Simulation summary

[r2SCAN+rVV10] orthorhombic Cl₃KSn in No. 62: ΔEf = -1.67 eV atom⁻¹
[HSE (33% exact exchange) defect energies in mass action] ZnTe, doped with 10^19.25 cm⁻³ As, grown at 1000 °C with anion share 0.35: log10 of the p-type carrier density in 1/cm³ = 19.25, log10 of the compensating charge concentration in cm⁻³ = 16.7, dopant supersaturation = -0.186 eV
[r2SCAN meta-GGA] orthorhombic GaIr₂La₂ in No. 64: net spin moment = 0.00 μB/atom
[r2SCAN+rVV10] orthorhombic HfSbSc in No. 63: Wulff-averaged surface energy = 1.13 J m⁻², flatness of the equilibrium crystal shape = 1.63, elongation of the Wulff polyhedron = 1, 5 nm particle formation energy = -0.540 eV atom⁻¹
[r2SCAN meta-GGA] UFe8Al4 in I4/mmm: theoretical band-gap energy = 0.00 eV
[r2SCAN meta-GGA] tetragonal Cs₂GaLaO₄ in No. 82: average volume per atom = 21.8 Å^3/atom
[r2SCAN meta-GGA] rhombohedral AcNaSe₂ in No. 166: average volume per atom = 30.5 Å^3/atom
[r2SCAN meta-GGA] CaTc3Co3P4 in P-6m2: maximum magnetic moment on an individual atom = 0.20 μ_B, magnetic polarization J = 0.05 T, magnitude of the spin polarisation P at the Fermi energy = 19 %, E(lowest non-FM order) − E(FM) = 5 meV per magnetic atom
[r2SCAN meta-GGA] orthorhombic CaF₆Li₂Mg in No. 45: net spin moment = 0.00 μB/atom
[r2SCAN meta-GGA] hexagonal B₂PrRh₃ in No. 191: mass density = 9.62 g/cm³, formation energy with respect to competing phases = 19 meV/atom, DOS at the Fermi level = 0.43 per eV per atom
[our DFT code (PBEsol)] ZrO2: monoclinic ZrO2 with 1 N, 1 Ti and 1 H added, and 1 Zr removed, in charge state −2, structure 2db0bf: energy referenced to the starting point = -2.16 eV
[HSE06 hybrid DFT] tetragonal AgClO₄Pb₄ in No. 85: theoretical minimum vertical gap between the valence and conduction bands = 3.42 eV
[r2SCAN+rVV10] orthorhombic B₂CsNbO₆ in No. 31: ΔEf = -2.75 eV atom⁻¹
[r2SCAN meta-GGA] tetragonal BeLi₂O₂(101) in No. 122: E_surf = 1.23 J m⁻²
[r2SCAN meta-GGA] LaPdCu4 in F-43m: ΔEf = -0.27 eV atom⁻¹
[r2SCAN+rVV10] monoclinic BeGa₂I₄ in No. 4: average volume per atom = 33.6 Å^3/atom
[r2SCAN+rVV10] monoclinic AsSi(201̄): ionization potential (semilocal DFT) = 4.80 eV, electron affinity (semilocal DFT) = 3.95 eV
[VASP (PBEsol with hybrid band edges)] SnS, doped with 10^15.6 cm⁻³ Ag, grown at 300 °C with anion share 1 and 10^0 bar of hydrogen, annealed at 250 °C (remark: hydrogen from H2 or its compound with the anion, whichever gives it the lower chemical potential): log10 of the p-type carrier density in 1/cm³ = 18.29, acceptor ionization energy EA = 0.00140 eV, log10 of the solubility limit in cm⁻³ = 18.31, dopant supersaturation = -0.327 eV
[r2SCAN+rVV10] hexagonal BaPd₂ in No. 191, no spin: ΔEf = -0.47 eV atom⁻¹
[r2SCAN meta-GGA] hexagonal Mg₂Ni: average volume per atom = 16.7 Å^3/atom [experimental value: volume 17.25 Å³/atom (diffraction)]
[r2SCAN+rVV10] BPSe2S2 in P1: shear modulus of elasticity = 28 GPa, elastic modulus = 67 GPa
[r2SCAN meta-GGA] orthorhombic NiRh₂Sb₃Te₃ in No. 31: average volume per atom = 22.9 Å^3/atom
[r2SCAN meta-GGA] trigonal Ac₂F₅I in No. 164: ΔEf = -4.13 eV atom⁻¹
[r2SCAN meta-GGA] Ru5Ir3B4 in P-6m2: mass density = 13.66 g/cm³, formation energy with respect to competing phases = 52 meV/atom, E_coh = 6.67 eV atom⁻¹, DOS at the Fermi level = 0.48 per eV per atom
[a learned potential, on slabs that it relaxed and DFT didn't] hexagonal IOs₂Y₂ in No. 187, face: (0 0 1): area-weighted surface energy of the Wulff shape (MLIP-relaxed slabs, no DFT relaxation) = 0.73 J m⁻², relative area of the predominant {hkl} family on the equilibrium crystal shape (ECS), from MLIP-optimized slabs without DFT reoptimization = 62 %, flatness of the equilibrium crystal shape from slabs relaxed with a machine-learning potential rather than DFT = 3.94, Wulff shape elongation (MLIP-relaxed slabs, no DFT relaxation) = 1, sphericity Ψ of the Wulff construction from slabs optimized with a machine-learned interatomic potential and not with DFT = 0.71, relative area of the {001} form in the equilibrium morphology (slabs optimised with a machine-learning force field, not by DFT) = 62 %
[r2SCAN meta-GGA] orthorhombic InLiO₃Zn in No. 44: average volume per atom = 10.4 Å^3/atom
[r2SCAN meta-GGA] cubic HfZn in No. 221: average volume per atom = 17.6 Å^3/atom
[r2SCAN meta-GGA] monoclinic Ge₂LaPt₂ in No. 14: net spin moment = 0.00 μB/atom
[r2SCAN meta-GGA] trigonal AuBa₄Pt₃(0001) in No. 164: E_surf = 0.62 J m⁻²
[r2SCAN+D4] hexagonal S₂Th in No. 186: average volume per atom = 29.1 Å^3/atom [experimental value: S2Th (Pnma): volume 22.29 Å³/atom (diffraction)]
[r2SCAN meta-GGA] cubic Co₂HfLu in No. 225: net spin moment = 0.32 μB/atom
[r2SCAN meta-GGA] rhombohedral PdPtRh₂ in No. 160: average volume per atom = 14.4 Å^3/atom